DFT results

Task: estimate the DFT (PBEsol) result for ferroelectric lithium metaniobate (R3c).
Answer: volumetric mass density 4.684 g/cm³, nearest-neighbor distance averaged over all atoms 1.914 angstrom, lattice constant a 5.127 angstrom and average bond length from Nb to its 6 closest atoms 1.997 angstrom
Measurements on it find a density of 4.64 g/cm³ (298 K) and a = 5.148, c = 13.863 Å (trigonal, 298 K).

Task: estimate the DFT (PBEsol) result for ErAu (Cmcm).
Answer: volumetric mass density 12.99 g/cm³, nearest-neighbor distance averaged over all atoms 2.958 angstrom, lattice constant a 3.737 angstrom, b-axis length 10.78 angstrom, c lattice constant 4.622 angstrom and average bond length from Er to its 7 closest atoms 3.030 angstrom
Measurements on it find a = 3.65, b = 10.81, c = 4.58 Å (diffraction, on the paper's own axes).

Q: What does r2SCAN meta-GGA give for ordered MgSe$_{0.5}$S$_{0.5}$ (P4/nmm) ((2,2) superlattice)?
A: The volumetric mass density is 3.492 g/cm³, the nearest-neighbor distance averaged over all atoms is 2.592 angstrom, the lattice constant a is 3.775 angstrom, the c lattice constant is 10.65 angstrom, the average bond length from Se to its 6 closest atoms is 2.697 angstrom and the average bond length from S to its 6 closest atoms is 2.638 angstrom.

Task: estimate the DFT (PBE) result for Ta3Sb (Pm-3n).
Answer: volumetric mass density 14.87 g/cm³, nearest-neighbor distance averaged over all atoms 2.726 angstrom, lattice constant a 5.295 angstrom and average bond length from Ta to its 14 closest atoms 3.077 angstrom
When it is measured, a = 5.259 Å (A15).

Q: What does DFT (PBE) give for ordered Hf$_{0.5}$Zr$_{0.5}$C (P$\bar{6}$m2)?
A: The volumetric mass density is 9.533 g/cm³, the nearest-neighbor distance averaged over all atoms is 2.333 angstrom, the lattice constant a is 3.357 angstrom, the c lattice constant is 5.242 angstrom and the average bond length from C to its 6 closest atoms is 2.340 angstrom.

Q: What does r2SCAN meta-GGA give for TiVSiGe (Pmmm) ((2,2) superlattice)?
A: The volumetric mass density is 5.766 g/cm³, the nearest-neighbor distance averaged over all atoms is 2.533 angstrom, the lattice constant a is 3.496 angstrom, the b-axis length is 4.425 angstrom, the c lattice constant is 14.86 angstrom and the average bond length from Si to its 12 closest atoms is 2.730 angstrom.

Task: estimate the PBE+D3(BJ) result for GeSe2 (P-3m1).
Answer: volumetric mass density 5.767 g/cm³, nearest-neighbor distance averaged over all atoms 2.571 angstrom, lattice constant a 3.600 angstrom, c lattice constant 5.914 angstrom and average bond length from Ge to its 6 closest atoms 2.571 angstrom
When GeSe2 (layered, α-GeS2 type, P21/c) is measured, the density is 4.39 g/cm³.

Q: What does DFT-LDA give for Hf3Zr3C2N2 (Pm) (1 + 1 superlattice)?
A: The volumetric mass density is 10.16 g/cm³, the nearest-neighbor distance averaged over all atoms is 2.231 angstrom, the lattice constant a is 5.612 angstrom, the b-axis length is 3.235 angstrom, the c lattice constant is 7.982 angstrom and the interaxial angle β in the conventional cell is 103.9 degrees.

Q: What does DFT (PBE) give for In$_2$Ga$_2$Sb$_3$As (Cm) ((1,1) superlattice)?
A: The volumetric mass density is 5.329 g/cm³, the nearest-neighbor distance averaged over all atoms is 2.650 angstrom, the lattice constant a is 16.57 angstrom, the b-axis length is 4.464 angstrom, the c lattice constant is 7.697 angstrom and the interaxial angle β in the conventional cell is 117.6 degrees.

Q: What does DFT (PBEsol) give for ordered Na$_{0.5}$Li$_{0.5}$Se (P3m1)?
A: The volumetric mass density is 3.556 g/cm³, the nearest-neighbor distance averaged over all atoms is 2.651 angstrom, the lattice constant a is 4.419 angstrom, the c lattice constant is 10.38 angstrom and the average bond length from Se to its 7 closest atoms is 2.806 angstrom.

Q: What does DFT (PBE) give for Sc$_2$TaNbAuAg (Cm) ((1,1) superlattice)?
A: The volumetric mass density is 9.592 g/cm³, the nearest-neighbor distance averaged over all atoms is 2.964 angstrom, the lattice constant a is 12.89 angstrom, the b-axis length is 3.045 angstrom, the c lattice constant is 6.071 angstrom and the interaxial angle β in the conventional cell is 103.7 degrees.

Task: estimate the r2SCAN meta-GGA result for NaAgCl$_2$ (P4/nmm) ((4,4) superlattice).
Answer: volumetric mass density 3.898 g/cm³, nearest-neighbor distance averaged over all atoms 2.771 angstrom, lattice constant a 3.931 angstrom, c lattice constant 22.24 angstrom, average bond length from Ag to its 6 closest atoms 2.776 angstrom and average bond length from Na to its 6 closest atoms 2.784 angstrom

Task: estimate the DFT (PBE) result for Mn$_2$CuCoSnGe (P$\bar{6}$m2) ((1,1) superlattice).
Answer: volumetric mass density 8.266 g/cm³, nearest-neighbor distance averaged over all atoms 2.501 angstrom, lattice constant a 4.255 angstrom, c lattice constant 5.429 angstrom, average bond length from Ge to its 11 closest atoms 2.678 angstrom and average bond length from Sn to its 11 closest atoms 2.711 angstrom

Q: What does DFT (PBE) give for AlGa2InSb4 (No. 115) (2/2 superlattice)?
A: The volumetric mass density is 5.035 g/cm³, the nearest-neighbor distance averaged over all atoms is 2.724 angstrom, the lattice constant a is 4.474 angstrom, the c lattice constant is 25.32 angstrom, the average bond length from In to its 4 closest atoms is 2.836 angstrom and the average bond length from Al to its 4 closest atoms is 2.711 angstrom.

Q: What does DFT (PBEsol) give for GaAlBiSb (P3m1) (1 + 1 superlattice)?
A: The volumetric mass density is 5.856 g/cm³, the nearest-neighbor distance averaged over all atoms is 2.690 angstrom, the lattice constant a is 4.394 angstrom, the c lattice constant is 7.250 angstrom, the average bond length from Bi to its 4 closest atoms is 2.720 angstrom and the average bond length from Sb to its 4 closest atoms is 2.681 angstrom.

Task: estimate the DFT (PBE) result for Zn2STe (P-4m2).
Answer: volumetric mass density 4.897 g/cm³, nearest-neighbor distance averaged over all atoms 2.473 angstrom, lattice constant a 4.122 angstrom, c lattice constant 5.797 angstrom and average bond length from Te to its 4 closest atoms 2.625 angstrom